Within r2SCAN, Au2PbSb2 [Cmcm, #63] (remark: doubtful: it includes the strain energy of another functional's geometry) is found to have a formation energy of 0.2 eV per atom. WMoTe4 [Pmma] was studied in r2SCAN (remark: doubtful), where its mean electronic relative permittivity equals 15.47. Within rVV10, Sc2Ge2Te5 [P-3m1, #164] (-3% biaxial strain parallel to (0001)) is found to have a mean electron effective mass of 0.74 electron masses. WMoRu6 [P-6m2, #187] (-2% biaxial strain parallel to (0001)) was studied in PET-OMat-S (machine-learned potential), where its energy relative to the unstrained cell equals 14.70 meV/atom and its mean in-plane stress, positive in tension equals -10.45 GPa. Within PBE, HfWN2 [P-6m2, #187] (P-6m2 ordering, 25% unlike pairs) is found to have a density of states within about 0.4 eV of the Fermi level of 0.178 states/eV per atom. Hf3ZrO8 [P-42m, #111] (-1% biaxial strain parallel to (001)) was studied in PBE, where its energy relative to the unstrained cell equals 4.002 meV/atom and its mean in-plane stress, positive in tension equals -5.779 GPa. Within PET-MAD-S 1.6 (machine-learned potential), In2AlPSb2 [I-4m2, #119] (with the lattice vectors of In2AlAsSb2) is found to have an elastic constant C44 of 32.52 GPa, a Poisson's ratio (Hill average) of 0.267, a longitudinal speed of sound in a polycrystal of 4.019 km/s, a transverse speed of sound in a polycrystal of 2.265 km/s and an elastic Debye temperature of 239.1 K. RbKMnF4 [I4mm] (+3% biaxial strain in the (100) plane) was studied in PBEsol+U, where its net magnetic moment equals 0.7 μB per atom. Within GFN1-xTB (tight binding), InGa5P3As3 [Pm] (+1% uniaxial strain along [001]) is found to have an energy relative to the unstrained cell of 0.634 meV/atom and a uniaxial stress, positive in tension of 0.872 GPa. Within r2SCAN, HfZrTi2NbN5 [Imm2] (-1% uniaxial strain along [010]) is found to have a longest distance from Hf to its first shell of neighbours of 2.255 Å and a mean transverse strain of 0.186 %. Within GFN1-xTB (tight binding), Sn3Si [P-4m2, #115] ([110] axis strained uniaxially by +0.8%) is found to have an energy relative to the unstrained cell of 0.251 meV/atom and a uniaxial stress, positive in tension of 0.334 GPa. Within LDA, WMoO6 [P21/m, #11] (+1.5% biaxial strain parallel to (001)) is found to have a theoretical band gap of 1.2 eV. Within CHGNet 0.3.0 (machine-learned potential), VGe3 [Pm-3n, #223] is found to have a volume of 16 Å³ per atom. Mo2N [P63/mmc, #194] was studied in PBE, where its volume equals 12 Å³ per atom. In experiments on Mo2N (I41/amd), the volume is 11.76 Å³/atom (diffraction). Within r2SCAN, GaBi [R-3m] is found to have a theoretical band gap of 0.0 eV. Pb4S2SeTe [I-4m2, #119] was studied in MACE-MPA-0 (machine-learned potential), where its lowest optical phonon at the zone centre (negative if imaginary) equals -59.87 cm⁻¹. Within PET-MAD-S 1.6 (machine-learned potential), InBPAs [P3m1, #156] is found to have an elastic constant C44 of 40.67 GPa. TiNbAlC [P-3m1] (+3.6% uniaxial strain along [0001], other dimensions held) was studied in PBE, where its density of states within about 0.2 eV of the Fermi level equals 0.312 states/eV per atom, its energy relative to the unstrained cell equals 15.02 meV/atom and its uniaxial stress, positive in tension equals 9.143 GPa. Within PW91, TlGaCl2Br2 [C2/m, #12] is found to have a theoretical band gap of 1.9 eV. In2Ga3Sb5 [R3m, #160] was studied in PBEsol (remark: doubtful), where its lattice constant c equals 54.48 Å. Within PBE, CaAl2Si2 [P-3m1, #164] (+1% biaxial strain parallel to (0001)) is found to have a density of states within about 0.2 eV of the Fermi level of 0.141 states/eV per atom, an energy relative to the unstrained cell of 1.979 meV/atom and a mean in-plane stress, positive in tension of 1.520 GPa. LiSnH3 [P4mm, #99] was studied in PBE (remark: doubtful: it relaxed to a cell whose proportions differ from the given one's by over 8%), where its volume equals 22 Å³ per atom. Bi2S3 [R-3m, #166] (+1.5% biaxial strain parallel to (0001)) was studied in rev-vdW-DF2, where its lowest optical phonon at the zone centre (negative if imaginary) equals 40.62 cm⁻¹. Within PBEsol, ScIn2N3 [Cmc21, #36] ([001] axis strained uniaxially by +0.5%) is found to have an energy relative to the unstrained cell of 0.132 meV/atom and a uniaxial stress, positive in tension of 0.541 GPa.